Calculated properties

compound; symmetry; case; functional; remark; result; lab value
NaOsO3; Pnma; (100) surface, 5.4 Å film; HSEsol+SOC; doubtful; electron affinity 4.92 eV; -
Hf6CN; P-31c; -; r²SCAN+rVV10; doubtful: it includes the strain energy of another functional's geometry; formation energy -0.83 eV per atom; -
ordered InTe0.375Se0.375S0.25; Pm; S(Se) (q = 0) defect (site 3 of 3), 32 atoms/cell; r²SCAN+D3(BJ); -; "mean outward shift of the defect site's first shell of neighbours -0.029 Å; largest shift of a host atom 0.037 Å"; -
PdNiGe; P-62m; (10-10) surface, 5.4 Å film; HSE12s; -; density of states within about 0.2 eV of the Fermi level 0.304 states/eV per atom; -
ScTiCu4Al2; P4/mmm; Si(Al) defect (14-fold site), 1 in every 8 substituted; DFT-r2SCAN; -; substitution energy 0.50 eV; -
PdSn5; Fmmm; Bi(Sn) defect (site 1 of 3), 1 in every 20 substituted; DFT-PBEsol; -; substitution energy 0.07 eV; -
Pt3In2; P63/mmc; Hf(In) defect (site 2 of 3), 1 in every 16 substituted; SG4; doubtful: it includes the strain energy of another functional's geometry; substitution energy -0.95 eV; -
Zr6PtPd; Pm-3; Va(Pt) (q = 0) defect, 32-atom supercell, referenced to the pure elements; DFT-PBEsol; -; formation energy 4.93 eV; -
YScInAl; F-43m; -; DFT (LDA); -; density of states within about 0.4 eV of the Fermi level 0.608 states/eV per atom; -
Ti4MoC4N; R-3m; N(i) (q = 0) defect, 40-atom supercell, referenced to the pure elements; DFT-PBEsol; -; formation energy 3.89 eV; -
(010)-oriented Tl5F3Br2 surface; C2/m; 8.6 Å thick; DFT-r2SCAN; -; surface energy 0.10 J/m²; -
(001)-oriented InSn2 surface; I4/mmm; 14.7 Å thick; r²SCAN+rVV10+SOC; -; work function 4.16 eV; -
14H-lead(II) iodide; -; ultrathin sheet, 3 monolayers; DFT-HSE06; -; ionization energy 6.74 eV; -
Ti2MnFe; P4/mmm; -; DFT-PBEsol; -; "longitudinal speed of sound in a polycrystal 6.816 km/s; transverse speed of sound in a polycrystal 3.592 km/s; elastic Debye temperature 514.2 K"; -
(110)-oriented HfPdNi surface; I4mm; 11.6 Å thick; DFT-r2SCAN; -; density of states within about 0.2 eV of the Fermi level 0.549 states/eV per atom; -
In3Al3PSb5; P3m1; neutral In-on-Al antisite (site 3 of 3), 36-atom cell, from the pure elements; DFT-HSE06; doubtful: it includes the strain energy of another functional's geometry; formation energy 0.11 eV; -
Sc9HfAl2; P4/mmm; -; DFT-PBEsol; -; density of states within about 0.4 eV of the Fermi level 1.275 states/eV per atom; -
(11-20)-oriented Ti3WAl2C2 surface; P3m1; 4.5 Å thick; r²SCAN+SOC; doubtful: it includes the strain energy of another functional's geometry; surface energy 2.66 J/m²; -
(100)-oriented Re3Ru surface; Imm2; 4.1 Å thick; DFT-PBEsol; -; density of states within about 0.2 eV of the Fermi level 1.022 states/eV per atom; -
Pd2AuSn; P4/mmm; -; DFT-r2SCAN; -; density of states within about 0.4 eV of the Fermi level 0.491 states/eV per atom; -
NaO2Cl; C2/c; (110) surface, 12.9 Å film; DFT-HSE06; -; computed smallest direct gap 4.378 eV; -
(010)-oriented YIrGe surface; Pnma; 6.4 Å thick; rev-vdW-DF2; -; computed band gap 0.00 eV; -
AgAuCl4; C2/c; sheet, 1 layer; PET-MAD-S 1.6+D3(BJ) (machine-learned potential); -; cleavage energy 0.25 J/m²; -
In6N4PAs; P3m1; O(N) defect (site 3 of 4), 1 in every 12 substituted; MACE-MPA-0 (machine-learned potential); -; substitution energy -2.74 eV; -
BaLaAu4; I-4m2; (100) surface, 8.4 Å film; HISS; doubtful: it includes the strain energy of another functional's geometry; surface energy 0.75 J/m²; -
(100)-oriented InAlBP3 surface; Pmn21; 11.1 Å thick; HISS; -; computed smallest direct gap 2.118 eV; -
Zr3Ni4Ge2Si2; C2/m; H(i) (q = 0) defect, 33 atoms/cell; DFT (LDA); -; density of states within about 0.4 eV of the Fermi level 0.421 states/eV per atom; -
Mo3ReS6Se2; Pmm2; Se(i) (q = 0) defect, 24-atom supercell, referenced to the pure elements; SOGGA; doubtful: it includes the strain energy of another functional's geometry; formation energy 2.02 eV; -
CoCu4Al5; C2/m; (010) surface, 4.0 Å film; DFT-PBEsol; -; "density of states within about 0.2 eV of the Fermi level 0.520 states/eV per atom; spin polarisation near the Fermi level -2.64 %; largest spin moment on one atom 0.522 μB"; -
(100)-oriented YFe2Ge2 surface; I4/mmm; 5.9 Å thick; HISS; -; computed band gap 0.00 eV; bulk YFe2Ge2 (I4/mmm): band gap = 0 eV (a metal, no gap)
(110)-oriented La8AuZn2 surface; C2/m; 10.0 Å thick; mBEEF; -; computed band gap 0.00 eV; -
ordered In0.25Ga0.5Al0.25As; Pmm2; As(In) (q = 0) defect, 32-atom supercell, referenced to the pure elements; DFT (LDA); doubtful: it includes the strain energy of another functional's geometry; formation energy 1.68 eV; -